DFT results

Calculations on a freestanding sheet of Ge₂Sb₂Se₅ with DFT (PBEsol) yield an E_vac − E_VBM of 5.2 eV. Calculations on the (0001) surface of geikielite (MgTiO₃) [#148] (9.4 Å film) with DFT (r2SCAN) yield an E_vac − E_VBM of 4.5 eV. In experiments on SrTiO3 (cubic perovskite, Pm-3m), the ionisation energy is 7.5 eV ((001) face, photoelectron spectroscopy). Calculations on the tetragonal SrTiO₃(100) surface (8.2 Å film) with DFT (PBE) yield an E_vac − E_VBM of 6.3 eV. Calculations on the (001) surface of CsGaS2-mC16 [C2/c] (5.5 Å film) with HSE06@PBE yield an E_vac − E_VBM of 5.6 eV. With PW91, we obtain for the vacancy-ordered double perovskite Cs₂PbCl₆(110) surface (15.3 Å film) an E_vac − E_VBM of 7.3 eV. With PBE+D3(BJ), we obtain for the AgBi₂S₃Br(010) surface [#11] (8.0 Å film) an E_vac − E_VBM of 5.2 eV. Calculations on the (11-20) surface of Si2GeSn [R3m] (4.1 Å film, hydrogen-capped) with DFT (LDA) yield an E_vac − E_VBM of 5.1 eV. When BaTe (cubic, Fm-3m) is measured, the ionisation energy is 4.8 eV (298 K, photoelectric threshold). Calculations on the NaCl-type BaTe(110) surface (12.3 Å film) with PBE+rVV10L yield an E_vac − E_VBM of 3.9 eV. With DFT (LDA), we obtain for the (100) surface of InGaAsSb [Pmm2] (19.7 Å film) an E_vac − E_VBM of 4.8 eV. Experimentally, SiO2 (amorphous) has an ionisation energy of 9.4 eV. With PBE+D4, we obtain for the (0001) surface of α-quartz SiO2 [P3221] (7.3 Å film) an E_vac − E_VBM of 8.5 eV. With DFT (r2SCAN), we obtain for the YB₆(111) surface [#221] (4.7 Å film) an E_vac − E_VBM of 4.6 eV. With PW91, we obtain for the zinc-blende AlP(110) surface [#216] (5.8 Å film) an E_vac − E_VBM of 5.5 eV. Calculations on a neutral vacancy on the selenium sublattice (V_Se) in a sheet of Sc₂SeTe₂ (35-atom cell) with HSE03 (remark: doubtful) yield an E_vac − E_VBM of 4.5 eV. Calculations on a sheet of Sb4SeTe5 [C2/m] (2 layers) with DFT (r2SCAN) yield an E_vac − E_VBM of 4.9 eV. With HSE06@PBE, we obtain for the (001) surface of Na4ZnCdS4 [I222] (10.9 Å film) an E_vac − E_VBM of 5.6 eV. With hybrid DFT (HSE06), we obtain for a freestanding sheet of InAlS₃ [#8] (1 layer) (remark: doubtful) an E_vac − E_VBM of 7.1 eV.